Relaxed structures from a DFT study of C on Zr's site in ZrSiO4 (I41/amd)

They can include metastable forms and reference structures, such as a clean host or a free molecule. Learned potentials proposed many of the starting structures, and made any amorphous part.

A periodic cell (CO64Si16Zr15, charge +2), relaxed in r2SCAN with forces of up to 0.30 eV/Å left:
96
Lattice="6.6226 -6.6226 5.988 6.6226 6.6226 5.988 -6.6226 -6.6226 5.988" pbc="T T T"
O -1.166 -1.789 2.653
O 1.29 -1.748 2.741
Si 0.023 -1.704 3.75
Zr 3.295 1.669 3.748
O 3.37 -0.407 4.213
O 3.52 -2.849 4.269
O -0.042 -0.483 4.826
O -0.024 -2.892 4.862
Zr -0.005 -4.986 5.261
Si 3.384 -1.604 5.266
O 2.085 -4.884 5.65
O -4.509 -4.999 5.658
O -2.083 -4.957 5.686
O 4.52 -5.005 5.653
O 4.577 1.596 5.667
O 2.109 1.651 5.676
O 2.216 -1.658 6.367
O 4.831 -1.357 6.381
Si 3.312 -4.927 6.721
Zr -0.094 -1.658 6.699
Si 3.337 1.631 6.738
Si -3.312 -4.962 6.751
Zr 6.666 4.956 6.774
O 0.067 -6.18 7.123
O 6.614 -3.857 7.13
O 6.655 2.677 7.106
O -0.041 -3.723 7.183
O 6.294 0.175 7.207
O 6.662 -6.316 7.257
C 5.556 -0.871 7.323
O -3.309 -6.186 7.832
O 3.286 -6.154 7.774
O -3.34 -3.741 7.828
O 3.373 -3.684 7.793
O 3.369 0.381 7.805
O 3.347 2.845 7.807
Zr 3.363 -8.285 8.16
Si 0.024 -4.976 8.207
Si 6.643 -5.007 8.229
Zr -3.24 -8.267 8.276
Si 6.582 1.608 8.291
Zr 3.084 -1.673 8.373
O 5.45 -1.468 8.492
O 1.289 -8.358 8.55
O -1.241 -1.639 8.632
O -1.13 -8.091 8.733
O 1.133 -1.651 8.659
O 7.969 -1.644 8.709
O -1.167 -5.07 9.319
O 5.419 -4.997 9.32
O 7.846 -4.996 9.346
O 1.249 -4.91 9.276
O 7.835 1.549 9.28
O 5.369 1.618 9.324
Si 0.139 -8.432 9.689
Zr 3.37 -4.968 9.706
Si 6.755 -1.645 9.703
Zr 9.988 1.645 9.738
Si -0.074 -1.624 9.758
Zr 3.259 1.676 9.751
O 3.429 -7.033 10.012
O 3.215 -9.479 10.127
O 3.337 -2.859 10.176
O 10.041 -2.889 10.182
O 3.321 -0.458 10.182
O 10.004 -0.435 10.182
O -0.03 -9.702 10.571
O 6.534 -2.88 10.711
O 0.645 -7.207 10.806
O -0.02 -2.884 10.789
O 6.597 -0.443 10.769
O -0.011 -0.455 10.853
Si 3.155 -8.187 11.088
Zr 0.039 -4.89 11.128
Zr 6.618 -4.981 11.22
Si 9.989 -1.66 11.239
Zr -0.005 -11.545 11.308
Si 3.343 -1.657 11.286
O 1.607 -7.844 11.737
O 2.079 -4.98 11.653
O 4.516 -4.969 11.655
O 8.724 -1.672 12.238
O 4.188 -8.269 12.327
O 2.116 -1.697 12.337
O 11.195 -1.679 12.32
O 4.561 -1.65 12.355
Si 3.302 -4.963 12.74
Zr 6.659 -1.665 12.713
O 6.617 -6.223 13.109
O 6.602 -3.761 13.141
O 3.25 -6.196 13.795
O 3.332 -3.743 13.831
Si 6.619 -5.006 14.209
Zr 3.303 -8.266 14.311
O 5.383 -5.084 15.245
O 7.871 -5.076 15.234

A periodic cell (CO64Si16Zr15), relaxed in DD-RSH-CAM:
96
Lattice="6.6226 -6.6226 5.988 6.6226 6.6226 5.988 -6.6226 -6.6226 5.988" pbc="T T T"
O -1.176 -1.591 2.691
O 1.242 -1.583 2.678
Zr 3.356 1.712 3.739
Si 0.044 -1.606 3.76
O 3.339 -2.905 4.139
O 3.439 -0.467 4.193
O 0.098 -2.821 4.825
O 0.091 -0.379 4.8
Si 3.367 -1.71 5.18
Zr 0.007 -4.966 5.262
O 2.092 1.634 5.649
O -2.135 -4.975 5.667
O 2.117 -4.967 5.669
O -4.573 -4.932 5.675
O 4.546 -4.944 5.655
O 4.499 1.67 5.659
C 5.841 -2.745 6.084
O 4.809 -2.029 6.212
O 2.34 -1.646 6.379
Si -3.343 -4.964 6.744
Si 3.322 -4.971 6.742
Zr 0.009 -1.658 6.745
Si 3.302 1.634 6.736
Zr 6.607 4.919 6.78
O 6.331 -3.497 6.978
O 6.6 -6.011 7.108
O 0.017 -3.775 7.13
O 6.591 0.594 7.13
O 0 -6.194 7.201
O 6.638 2.987 7.276
O -3.348 -6.176 7.819
O 3.315 -6.182 7.808
O -3.303 -3.765 7.818
O 3.344 -3.759 7.819
O 3.346 0.43 7.825
O 3.302 2.846 7.815
Zr -3.311 -8.279 8.205
Si -0.005 -4.956 8.246
Si 6.549 -4.878 8.226
Zr 3.325 -8.282 8.251
Si 6.625 1.692 8.256
Zr 3.33 -1.665 8.377
O -1.216 -8.338 8.635
O -1.23 -1.708 8.63
O 1.212 -8.385 8.723
O 1.19 -1.712 8.665
O 5.258 -1.651 8.872
O 7.915 -1.662 8.871
O 7.796 -4.78 9.205
O -1.24 -4.909 9.275
O 1.226 -4.928 9.282
O 5.369 -4.878 9.279
O 7.832 1.661 9.344
O 5.427 1.698 9.359
Si -0.031 -8.154 9.694
Zr 3.255 -4.977 9.74
Si -0.045 -1.779 9.707
Si 6.595 -1.625 9.737
Zr 9.906 1.599 9.719
Zr 3.357 1.677 9.729
O 3.379 -9.487 10.13
O 3.334 -7.074 10.126
O 3.227 -2.868 10.208
O 9.961 -2.883 10.202
O 3.209 -0.422 10.204
O 9.977 -0.421 10.212
O -0.056 -6.925 10.622
O -0.016 -0.533 10.78
O -0.2 -9.454 10.918
O -0.024 -2.912 10.85
O 6.59 -2.836 10.859
O 6.602 -0.425 10.858
Zr 0.025 -11.839 11.096
Si 3.394 -8.277 11.228
Zr 6.621 -4.919 11.234
Si 9.937 -1.657 11.245
Zr -0.006 -5.045 11.324
Si 3.268 -1.645 11.258
O 2.121 -4.971 11.647
O 4.536 -4.981 11.653
O 4.684 -8.248 12.198
O 2.26 -8.318 12.324
O 8.728 -1.657 12.333
O 2.069 -1.632 12.335
O 4.488 -1.641 12.314
O 11.144 -1.648 12.339
Si 3.321 -4.975 12.724
Zr 6.623 -1.655 12.696
O 6.659 -6.184 13.144
O 6.625 -3.765 13.138
O 3.331 -6.163 13.82
O 3.307 -3.755 13.787
Zr 3.156 -8.284 14.172
Si 6.633 -4.975 14.195
O 5.44 -4.99 15.291
O 7.829 -4.969 15.296

A periodic cell (CO64Si16Zr15, charge -1, atomic moments summing to 0.7 μB), relaxed in r2SCAN with forces of up to 0.14 eV/Å left:
96
Lattice="6.6226 -6.6226 5.988 6.6226 6.6226 5.988 -6.6226 -6.6226 5.988" pbc="T T T"
O -1.257 -1.572 2.683
O 1.19 -1.583 2.695
Si -0.043 -1.604 3.756
Zr 3.349 1.657 3.752
O 3.238 -2.869 4.158
O 3.296 -0.434 4.153
O -0.087 -2.835 4.812
O -0.088 -0.371 4.804
Zr -0.001 -4.955 5.251
Si 3.249 -1.648 5.255
O -4.522 -4.975 5.646
O -2.088 -4.962 5.674
O 2.114 -4.979 5.674
O 4.571 -4.912 5.686
O 2.069 1.648 5.666
O 4.506 1.669 5.662
O 1.951 -1.615 6.232
O 4.412 -1.692 6.338
Si -3.308 -4.971 6.74
Si 3.333 -4.958 6.748
Zr -0.039 -1.641 6.744
Si 3.295 1.659 6.734
Zr 6.622 4.974 6.766
O 6.901 -3.621 6.982
O 6.628 -6.052 7.134
O -0.014 -3.746 7.137
O 6.656 0.553 7.122
O -0.005 -6.189 7.212
O 6.605 2.995 7.264
O -3.305 -6.192 7.808
O 3.337 -6.182 7.822
O -3.325 -3.755 7.82
O 3.279 -3.75 7.817
O 3.278 0.458 7.822
O 3.307 2.89 7.792
Zr 3.293 -8.275 8.23
Si 6.685 -4.822 8.193
Zr 3.428 -1.655 8.178
Si 6.624 1.684 8.234
Zr -3.327 -8.279 8.256
Si 0.002 -4.937 8.253
O 1.205 -8.339 8.646
O 1.226 -1.673 8.637
O -1.235 -8.395 8.721
O -1.22 -1.68 8.671
O 5.305 -1.655 8.854
O 7.964 -1.647 8.85
O 5.427 -4.78 9.209
O -1.241 -4.892 9.284
O 1.244 -4.886 9.283
O 7.869 -4.873 9.28
O 5.406 1.66 9.325
O 7.834 1.696 9.339
Si 0.007 -8.188 9.734
Zr 3.281 -4.926 9.73
Si 0.026 -1.719 9.719
Si 6.628 -1.614 9.724
Zr 3.334 1.615 9.718
Zr 9.905 1.677 9.735
O 3.299 -9.528 10.128
O 3.161 -7.08 10.206
O 3.272 -2.889 10.198
O 9.993 -2.87 10.203
O 3.265 -0.413 10.2
O 10.017 -0.401 10.199
O 0.024 -6.892 10.598
O 0.008 -2.88 10.848
O 6.64 -2.834 10.844
O 0.009 -0.467 10.785
O 6.631 -0.403 10.844
O 0.199 -9.428 10.909
Zr 0.007 -11.714 11.153
Si 3.212 -8.344 11.211
Zr 6.62 -4.908 11.209
Si 3.301 -1.653 11.237
Zr 0.001 -5.021 11.315
Si 9.958 -1.635 11.25
O 4.537 -4.984 11.636
O 2.11 -4.933 11.652
C 0.6 -9.103 12.223
O 1.891 -8.634 12.265
O 4.349 -8.265 12.343
O 4.522 -1.65 12.321
O 2.088 -1.637 12.332
O 8.727 -1.63 12.307
O 11.166 -1.621 12.328
Si 3.318 -4.98 12.722
Zr 6.616 -1.644 12.715
O 6.619 -3.743 13.134
O 6.576 -6.179 13.155
O 3.283 -6.199 13.799
O 3.325 -3.758 13.798
Si 6.612 -4.955 14.203
Zr 3.263 -8.29 14.313
O 7.827 -4.96 15.284
O 5.41 -4.921 15.304

A periodic cell (CO64Si16Zr15, charge -1, atomic moments summing to 0.7 μB), relaxed in r2SCAN with forces of up to 0.14 eV/Å left:
96
Lattice="6.6226 -6.6226 5.988 6.6226 6.6226 5.988 -6.6226 -6.6226 5.988" pbc="T T T"
O -1.284 -1.568 2.682
O 1.18 -1.569 2.673
Si -0.052 -1.613 3.729
Zr 3.352 1.633 3.755
O 3.271 -2.867 4.134
O 3.306 -0.438 4.148
O -0.073 -2.846 4.79
O -0.084 -0.399 4.802
Zr 0.001 -4.952 5.217
Si 3.283 -1.657 5.239
O -4.523 -4.954 5.653
O -2.086 -4.974 5.665
O 2.102 -4.98 5.663
O 4.543 -4.939 5.662
O 2.077 1.659 5.681
O 4.508 1.689 5.651
O 1.972 -1.637 6.209
O 4.414 -1.689 6.351
Si -3.307 -4.97 6.733
Si 3.324 -4.974 6.74
Zr -0.007 -1.655 6.707
Si 3.308 1.671 6.739
Zr 6.609 5.006 6.729
O -0.005 -6.178 7.14
O 6.609 -6.004 7.118
O -0.018 -3.743 7.13
O 6.659 0.556 7.135
O 6.978 -3.547 7.197
C 7.448 -2.255 7.238
O 6.582 3.016 7.241
O -3.317 -6.19 7.799
O 3.328 -6.193 7.825
O -3.304 -3.757 7.827
O 3.277 -3.766 7.81
O 3.298 0.461 7.811
O 3.319 2.897 7.807
Zr 3.366 -1.656 8.146
Zr -3.324 -8.277 8.222
Si -0.003 -4.957 8.224
Si 6.615 1.718 8.219
Zr 3.252 -8.276 8.252
Si 6.688 -4.868 8.251
O -1.253 -8.287 8.617
O 1.178 -8.296 8.617
O 7.772 -1.854 8.552
O 1.224 -1.664 8.614
O -1.189 -1.665 8.677
O 5.237 -1.68 8.863
O 7.873 -4.955 9.333
O -1.243 -4.92 9.261
O 1.234 -4.928 9.263
O 5.424 -4.817 9.256
O 5.401 1.67 9.32
O 7.836 1.729 9.315
Si -0.042 -8.284 9.738
Zr 3.27 -4.936 9.731
Si 0.064 -1.682 9.743
Si 6.533 -1.663 9.727
Zr 3.31 1.617 9.722
Zr 9.913 1.685 9.727
O 9.888 -0.443 10.146
O 3.217 -9.525 10.181
O 3.23 -2.9 10.178
O 9.927 -2.86 10.165
O 3.237 -0.415 10.177
O 3.125 -7.083 10.253
O -0.009 -9.619 10.611
O -0.001 -6.961 10.607
O 6.739 -0.421 10.74
O 0.017 -2.881 10.824
O 6.684 -2.86 10.815
O 0.024 -0.435 10.79
Zr 0.011 -11.542 11.136
Zr 6.62 -4.949 11.231
Si 3.282 -1.658 11.209
Si 9.922 -1.645 11.246
Si 3.167 -8.341 11.268
Zr -0.001 -5.083 11.283
O 4.527 -4.993 11.639
O 2.094 -4.934 11.644
O 4.534 -1.651 12.249
O 4.397 -8.284 12.327
O 8.71 -1.652 12.316
O 2.091 -1.642 12.324
O 11.147 -1.609 12.294
O 1.965 -8.557 12.479
Si 3.303 -4.989 12.713
Zr 6.611 -1.649 12.735
O 6.588 -6.199 13.121
O 6.597 -3.76 13.142
O 3.256 -6.227 13.775
O 3.323 -3.77 13.787
Si 6.602 -4.99 14.199
Zr 3.435 -8.286 14.297
O 7.837 -5.025 15.246
O 5.369 -5.05 15.251

A periodic cell (CO64Si16Zr15, charge -3, atomic moments summing to 0.6 μB), relaxed in r2SCAN:
96
Lattice="6.6226 -6.6226 5.988 6.6226 6.6226 5.988 -6.6226 -6.6226 5.988" pbc="T T T"
O -1.226 -1.608 2.673
O 1.226 -1.608 2.674
Si 0 -1.652 3.735
Zr 3.358 1.681 3.739
O 3.321 -2.86 4.148
O 3.35 -0.424 4.156
O -0.001 -2.891 4.774
O 0 -0.409 4.778
Zr 0 -5.019 5.219
Si 3.324 -1.646 5.25
O -2.116 -4.954 5.657
O 2.115 -4.953 5.657
O -4.575 -4.89 5.679
O 4.575 -4.89 5.68
O 2.088 1.682 5.654
O 4.519 1.67 5.654
O 2.012 -1.629 6.216
O 4.439 -1.676 6.388
Si -3.336 -4.944 6.727
Si 3.336 -4.944 6.727
Zr 0 -1.673 6.715
Si 3.307 1.68 6.724
Zr 6.622 4.933 6.706
O 6.623 -6.181 7.103
O 0 -3.771 7.121
O 6.622 0.517 7.117
O 0 -6.194 7.159
O 6.622 2.959 7.242
O 6.626 -3.768 7.253
C 6.62 -2.589 7.735
O -3.33 -6.18 7.778
O 3.328 -6.18 7.778
O -3.326 -3.752 7.823
O 3.326 -3.751 7.823
O 3.265 0.482 7.807
O 3.322 2.9 7.791
Zr -3.293 -8.263 8.224
Zr 3.293 -8.263 8.223
Si 0 -4.966 8.223
Zr 3.347 -1.617 8.177
Si 6.622 1.66 8.22
Si 6.623 -5.139 8.297
O -1.219 -8.31 8.596
O 1.22 -8.31 8.597
O -1.214 -1.684 8.621
O 1.212 -1.685 8.621
O 5.112 -1.391 9.046
O 8.128 -1.397 9.04
O 5.386 -5.015 9.295
O 7.86 -5.015 9.296
O -1.241 -4.931 9.255
O 1.241 -4.931 9.255
O 5.401 1.656 9.311
O 7.844 1.657 9.311
Si 6.62 -1.675 9.572
Si 0 -8.307 9.712
Zr 3.265 -4.941 9.726
Si -0.001 -1.699 9.706
Zr 3.312 1.664 9.72
Zr 9.932 1.665 9.72
O 3.303 -9.483 10.135
O 3.274 -7.047 10.143
O 3.23 -2.877 10.175
O 10.014 -2.877 10.174
O 10.138 -0.351 10.228
O 3.102 -0.349 10.23
O -0.001 -9.625 10.618
O 0 -6.963 10.554
O 6.621 -2.891 10.735
O -0.001 -2.903 10.803
O 0 -0.451 10.755
O 6.625 -0.45 10.818
Zr 0 -11.558 11.105
Si 3.299 -8.269 11.237
Zr 6.622 -4.945 11.226
Si 3.273 -1.627 11.201
Si 9.971 -1.628 11.201
Zr -0.001 -5.121 11.284
O 2.102 -4.953 11.642
O 4.533 -4.941 11.641
O 4.611 -8.252 12.204
O 2.087 -1.665 12.321
O 11.158 -1.663 12.319
O 4.515 -1.633 12.253
O 8.731 -1.635 12.253
O 2.183 -8.3 12.374
Zr 6.623 -1.642 12.645
Si 3.314 -4.943 12.712
O 6.622 -6.181 13.108
O 6.622 -3.747 13.108
O 3.355 -6.141 13.795
O 3.301 -3.723 13.779
Zr 3.274 -8.24 14.164
Si 6.622 -4.969 14.175
O 5.395 -4.994 15.231
O 7.849 -4.993 15.231
